GLLB-SC run on cubic barium dichloride [Fm-3m], +1% [001] uniaxial strain finished: harmonic mean of the directional hole effective masses = 1.323 m_e
SevenNet-0+D3(BJ) (machine-learned potential) run on strontium bismuth niobium oxide Sr2BiNbO6 [Amm2] finished: lowest optical phonon frequency at Γ (imaginary shown as negative) = 29.57 1/cm
GGA-PBE run on Al2Rh [P4/mmm], on the lattice of Al2Cu finished: electronic density of states near the Fermi level (within about 0.2 eV) = 0.437 states/eV per atom, average v_F = 7.094 10⁵ m/s
revTPSS run on CaPb2Zr3O9 [P4mm] finished: computed minimum direct band gap = 3.221 eV
LDA run on hexagonal close-packed thulium, +3% isotropic strain within the (0001) plane (remark: doubtful: the result may have an error that comes from the set-up or the analysis) finished: electronic density of states near the Fermi level (within about 0.2 eV) = 10.77 states/eV per atom, average v_F = 0.335 10⁵ m/s, near-E_F spin polarization = -90.54 %
GGA-PBE run on Nb2CN [C2/m] finished: length of lattice vector a = 9.968 Å, b lattice parameter = 4.435 Å, c-axis length = 6.342 Å, D_calc = 7.950 g/cc, mean NN distance = 2.196 Å, β (conventional cell) = 108.8 °
GGA-PBE run on Zr3CN2 [P-3m1] (remark: doubtful) finished: E_form = -1.5 eV/atom
PET-MAD-S 1.6+D3(BJ) (machine-learned potential) run on indium yttrium nitride InYN2 [R3m] finished: Voigt–Reuss–Hill shear modulus = 36.33 GPa, VRH-averaged elastic modulus E = 99.09 GPa, elastic tensor component C11 = 191.7 GPa, elastic tensor component C12 = 92.39 GPa, elastic tensor component C13 = 79.88 GPa, elastic tensor component C33 = 203.8 GPa
LDA run on titanium(IV) oxide [Fd-3m], +1.5% isotropic strain within the (001) plane finished: lowest optical phonon frequency at Γ (imaginary shown as negative) = 44.61 1/cm, average ε_∞ = 3.255, orientationally averaged refractive index in the long-wavelength limit = 1.804, linear birefringence (e-ray index minus o-ray index) = -0.036 [measured: unstrained TiO2 (anatase, I41/amd): refractive index = 2.6 (at 589 nm, natural mineral); unstrained TiO2 (rutile, P42/mnm): electronic permittivity = 7 (single crystal, direction not clearly stated), size of the birefringence = 0.287 (at 589 nm)]
GGA-PBE run on scandium aluminum nitride ScAl2N3 [P6_3mc], +1.12% shear deformation between [1-100] and [11-20] finished: computed minimum direct band gap = 3.262 eV
LDA run on PbGeH8 [Amm2] finished: electronic density of states near the Fermi level (within about 0.2 eV) = 0.157 states/eV per atom
rev-vdW-DF2 run on baria [P4/nmm], with the lattice vectors of PbO finished: mean NN distance = 2.414 Å, average nearest-neighbor distance at the 4-coordinate Ba site = 2.414 Å
GGA-PBE run on niobium tungsten aluminum nitride NbWAl2N4 [P3m1] (remark: doubtful: it includes the strain energy of another functional's geometry) finished: E_form = -0.8 eV/atom
MACE-MPA-0 (machine-learned potential) run on magnesium zinc telluride MgZn5Te6 [R3] finished: bulk modulus B = 44 GPa
r²SCAN run on scandium orthotantalate [Pc], +2% isotropic strain within the (010) plane finished: length of lattice vector a = 5.136 Å, b lattice parameter = 5.011 Å, c-axis length = 5.282 Å, D_calc = 7.172 g/cc, mean NN distance = 1.984 Å, smallest first-neighbour distance of scandium = 2.079 Å
SevenNet-l3i5 (machine-learned potential) run on tin titanium tantalum oxide Sn2TiTaO6 [Pmm2], -1% isotropic strain within the (001) plane finished: cell volume per atom = 13 Å^3/atom
r²SCAN run on β-LiAl [Fd-3m] finished: cell volume per atom = 16 Å^3/atom
LDA run on Sc3InAlN5 [R3m], +1.2% biaxial strain in the (0001) plane finished: lattice strain perpendicular to the (0001) planes = -0.605 %
r2SCAN+rVV10 run on lanthanum gallium indium oxide LaGaIn2O6 [R3] (remark: doubtful) finished: harmonic mean of the directional hole effective masses = 2.780 m_e
GGA-PBEsol run on lead(II) zirconate [Pnma] finished: E_form = -2.6 eV/atom
GGA-PBE run on magnesium zinc oxide MgZn6O7 [Imm2] finished: cell volume per atom = 12 Å^3/atom
optB88-vdW run on In-Bi compound In5Bi3 [I4/mcm], -2% [110] uniaxial strain finished: electronic density of states near the Fermi level (within about 0.4 eV) = 0.475 states/eV per atom
rSCAN run on AlIn4GaTe3Se3, sheet, +1.5% biaxial strain in its plane (remark: doubtful) finished: electron affinity χ = 4.1 eV
PBE+D3(BJ) run on MoSSe [P-6m2], +1.6% biaxial strain in the (0001) plane finished: energy relative to the unstrained structure = 6.844 meV/atom, mean in-plane stress (negative in compression) = 3.795 GPa
rev-vdW-DF2 run on D019 GaTi3 [P6_3/mmc] finished: cell volume per atom = 16 Å^3/atom [measured: volume = 16.54 Å³/atom (diffraction)]
GGA-PBE run on InAlO3 [R3c] finished: Voigt–Reuss–Hill shear modulus = 94.09 GPa, VRH-averaged elastic modulus E = 237.8 GPa, elastic tensor component C11 = 350.9 GPa, elastic tensor component C12 = 143.4 GPa, elastic tensor component C13 = 81.40 GPa
LDA run on NiFePBr [P3m1] finished: electronic density of states near the Fermi level (within about 0.2 eV) = 0.853 states/eV per atom, average v_F = 1.643 10⁵ m/s, near-E_F spin polarization = -40.75 %, largest local spin magnetic moment μ_spin = 0.319 μB
GGA-PBE run on hafnium zirconate [Pc], (010) biaxial strain, ε_∥ = +2.25%, ε_⊥ = 0 finished: electron band mass = 2.03 m_e
WC run on MnCo [P4/mmm], -2% biaxial strain in the (110) plane finished: D(E_F) = 1.057 states/eV per atom, average v_F = 3.698 10⁵ m/s, near-E_F spin polarization = 34.42 %, largest local spin magnetic moment μ_spin = 0.809 μB
PBE+U run on cesium silver chromium oxide Cs2Ag3CrO4 [Ibam] finished: E_form = -1.0 eV/atom
GGA-PBEsol run on RuTeSe [Pmn2_1] (remark: without LO-TO splitting) finished: top zone-centre optical mode = 264 1/cm
PET-MAD-S 1.6 (machine-learned potential) run on GeSb2Se2Te2 [I-4m2] finished: cell volume per atom = 29 Å^3/atom